DFT results

[HSE06+D3(BJ)] C7H9NO2S (space group P1): computed electronic band gap = 5.12 eV
[DFT-PBEsol] V2MnBaK2O8 (space group P-3m1), +1% biaxial strain in the (11-20) plane: m_e* = 1.60 m_e
[PET-OMat-S (machine-learned potential)] ordered SrPd2As1.5Sb0.5 (space group P-4m2): E_form = -0.75 eV per atom
[hybrid DFT (HSE06)] InHg2AgSe4 (space group Ama2) (remark: doubtful: it includes the strain energy of another functional's geometry): energy relative to the I-42m ordering = 9.027 meV per atom
[hybrid DFT (HSE06)] ordered Sn1.5Si1.5N4 (space group C2), +1% uniaxial strain along [001]: m_e* = 0.29 m_e
[BEEF-vdW] Au4Pd3Mn (space group Immm): magnetization M = 0.58 μB per atom
[DFT (r2SCAN)] PdScNS (space group P4/mmm), on the lattice of ScNiNS: mean distance to the closest neighbouring atom = 2.260 angstrom, ⟨d_NN⟩ (Pd site, 6-fold coordination) = 2.349 angstrom
[DFT (r2SCAN)] Fe7Al (space group I4/mmm), +3.6% biaxial strain in the (001) plane: mean density of states in a window of roughly ±0.2 eV centred on E_F = 0.644 states/eV per atom, degree of spin polarisation around E_F = -47.52 %, maximum atom-resolved spin moment = 2.750 μB, μ_orb of the most magnetic element = 0.044 μB, total energy per atom referenced to zero strain = 20.75 meV per atom, direction-averaged in-plane stress σ_ip (positive for tension) = 7.082 GPa
[DFT-PBEsol] AuCu3-type Pd3Y (remark: without LO-TO splitting): highest optical phonon frequency at Γ = 192 1/cm
[HLE17] rhombohedral S (space group R-3): m_e* = 1.76 m_e
[PBEsol+SOC] Ti2FeSi2 (space group P4/mbm): magnetization M = 0.17 μB per atom
[PBEsol+DMFT] Mn4CoFe4 (space group I4/mmm): maximum long-time d-shell magnetic moment in the paramagnetic phase = 0.732 μB, maximum equal-time d-shell moment = 2.164 μB, mass enhancement factor = 1.859
[PBEsol+DMFT] NiO2 (space group Fm-3m): maximum long-time d-shell magnetic moment in the paramagnetic phase = 0.605 μB, maximum equal-time d-shell moment = 1.553 μB, mass enhancement factor = 1.582
[rigid-ion Morse (force field)] Sr4Zr3O10 (space group I4/mmm), +3% uniaxial strain along [100], other dimensions held: total energy per atom referenced to zero strain = 13.07 meV per atom, uniaxial stress (+ tensile, − compressive) = 8.737 GPa
[DFT-PBEsol] HfTi3O8 (space group Immm), +0.8% uniaxial strain along [100]: hole eff. mass (directional harmonic avg.) = 2.249 m_e, total energy per atom referenced to zero strain = 0.823 meV per atom, uniaxial stress (+ tensile, − compressive) = 3.024 GPa
[hybrid DFT (HSE06)] Sc6Mg2O (space group Fm-3m), at 4.5 GPa: mean density of states in a window of roughly ±0.2 eV centred on E_F = 0.676 states/eV per atom
[WC] Ag2CuAu9 (space group C2/m) (remark: doubtful): mean density of states in a window of roughly ±0.4 eV centred on E_F = 0.267 states/eV per atom
[HSE06+D3(BJ)] CH7N7O4 (space group Pc), at 1 GPa (remark: doubtful): hole eff. mass (directional harmonic avg.) = 4.768 m_e
[DFT-PBEsol] TiNb2Ba3O9 (space group P-3m1): V/N = 13.2 A^3/atom
[TASK] LiSiNO (space group Pmmn): m_e* = 0.52 m_e
[DFT-PBEsol] Pt3CoCa2 (space group R-3m) (remark: not the ground state): bulk modulus = 128 GPa
[hybrid DFT (HSE06)] Al5N3PAs (space group C222): energy relative to the Imm2 ordering = -0.474 meV per atom
[GAM] orthorhombic Zr3N4: V/N = 12.7 A^3/atom [experiment: Zr3N4 (I-43d): volume = 10.94 Å³/atom (diffraction)]
[DFT-PBEsol] Cu6CaSi2 (space group P4/mmm): V/N = 13.8 A^3/atom